DFT results

| Compound | Symmetry | Case | Method | Remark | V/N [Å^3/atom] | lab value |
|---|---|---|---|---|---|---|
| CO₂ | #64 | - | r2SCAN+rVV10 | - | 13.1 | CO2 (Pa-3): volume 14.82 Å³/atom (150 K, diffraction) |
| MgGeH6 | R-3 | - | r2SCAN+D3(BJ) | - | 8.8 | - |
| RbKNb2O6 | Amm2 | - | DFT-HSE06 | - | 13.4 | - |
| MnCs₂Cl₄ | #139 | - | DFT-HSE06 | not the ground state | 32.7 | - |
| BaPAs | #11 | - | PET-MAD-S 1.6 (machine-learned potential) | - | 27.7 | - |
| Pd2Pt2Al | I4/mmm | +1% uniaxial strain along [100] | DFT-r2SCAN | - | 14.7 | - |
| CaRhBr6 | R-3 | - | DFT-PBEsol | - | 27.0 | - |
| NbV₄CN₄ | #160 | - | GFN1-xTB (tight binding) | - | 8.1 | - |